formula	space group	system	experiment	theory	result
(110)-oriented ordered Sc0.5In0.5N surface	P4/mmm, No. 123	6.8 Å thick film	-	PBEsol	γ_surf 1.06 J/m²
S1 Se1 W1	P-3m1, No. 164	2D sheet, thickness of 2 layers	S1 Se1 W1 (P3m1): optical gap = 1.89 eV (film, 1 layer, 4 K, reflectance contrast and photoluminescence)	HSE06	theoretical band gap 1.63 eV
ZrO2	P42/nmc	-	ZrO2 (tetragonal, P42/nmc): smallest direct gap = 5.87 eV (film, nanostructure, 5 nm layers in Al2O3 nanolaminate, Al2O3 absorption subtracted, optical transmission and reflection)	LAK	theoretical direct band gap 4.874 eV
Ag4 As1 Sb1 Sr1	R3m, No. 160	neutral point defect V_Ag (6-fold site), supercell size: 28 atoms, reference: pure elements	-	MACE-MPA-0 (machine-learned potential)	defect formation energy 0.11 eV